Calculations on a (110)-oriented surface of cubic GaN (9.5 Å thick film) with PBEsol+D3 yield a calculated direct gap E_g,dir of 1.741 eV. As measured, bulk GaN (zincblende, F-43m) has a band gap of 3.23 eV (direct, modulated photoreflectance).
Calculations on P-AuBr (with -1.6% equibiaxial strain applied parallel to (001)) with PBE+D3(BJ) yield a calculated largest energy gap near the Fermi level of 1.414 eV and a calculated occupied-unoccupied gap of 1.414 eV.
Calculations on a neutral Al vacancy (4-fold site) in Al4GeO8 (C2/m) (26-atom cell, from the pure elements) with SevenNet-0 (machine-learned potential) yield an energy of formation of 11.61 eV.
With PBE+D3(BJ), we obtain for a free-standing 2D crystal of ZrPtSe2Te2 (No. 6) (thickness of 2 layers) an average nearest-neighbour interatomic distance of 2.619 Å, a thickness t measured between outermost atomic centres of 9.444 Å and a mean interlayer distance of 5.939 Å.
Calculations on ordered Hf0.5Ti0.5O2 (No. 11) with SCAN (remark: doubtful: it includes the strain energy of another functional's geometry) yield a heat of formation of -3.55 eV/atom. When HfTiO4 (orthorhombic alpha-PbO2 type, disordered, Pbcn) is measured, the formation enthalpy is -2034 kJ/mol, or -3.513 eV/atom (powder, 298 K, oxide-melt solution calorimetry with tabulated oxide enthalpies).
With WC, we obtain for a (110)-oriented surface of zincblende BeS (No. 216) (20.7 Å thick film) a calculated direct gap E_g,dir of 4.329 eV.
Calculations on a (11-20)-oriented surface of In4GaAs4Sb (No. 160) (6.5 Å thick film) with LAK yield an ionization energy of 5.04 eV.
Calculations on a (11-20)-oriented surface of AlGa2As3 (No. 156) (8.0 Å thick film) with LDA (remark: doubtful: it includes the strain energy of another functional's geometry) yield a surface energy of 0.84 J/m².
With PBEsol, we obtain for CoNiPtSi6 (No. 44) a theoretical density of 6.488 g/cm3, an average nearest-neighbour interatomic distance of 2.325 Å, a cell length a of 3.841 Å, a lattice parameter b of 5.569 Å, a lattice parameter c of 11.52 Å and an avg. distance from Ni to its 8 NNs of 2.343 Å.
With r²SCAN, we obtain for a (11-20)-oriented surface of CdGePAs (No. 160) (6.1 Å thick film) a work function φ of 5.16 eV.
Calculations on SbVC2 (No. 160) with PBE+D3(BJ) yield a cell volume per atom of 16.0 Å^3/atom.
Calculations on the (100) surface of C54 TiGe2 (Fddd) (3.7 Å film) with PBEsol yield a work function φ of 4.07 eV.